Computed values

| Formula | Space group | Method | Volume [Å³/atom] | experiment |
|---|---|---|---|---|
| Tl$_4$BS$_3$Br | R3m, no. 160 | DFT (r2SCAN) | 29 | - |
| K$_2$ClF$_6$H | P$\bar{1}$, no. 2 | hybrid DFT (HSE06) | 18 | - |
| Ga$_3$Sc$_2$N$_5$ | P3m1, no. 156 | DFT (r2SCAN) | 12 | - |
| Sr8TiSn3O16 | Immm | DFT (r2SCAN) | 15 | - |
| BiTlBa$_2$ | Amm2, no. 38 | DFT (r2SCAN) | 42 | - |
| K2GeO2 | P212121 | r²SCAN+rVV10 | 19 | - |
| potassium peroxide (K$_2$O$_2$) | P$\bar{6}$2m, no. 189 | DFT (r2SCAN) | 18 | K2O2 (Cmce): volume = 19.10 Å³/atom (diffraction) |
| CdGe2S4 | I-4 | r²SCAN+rVV10 | 23 | - |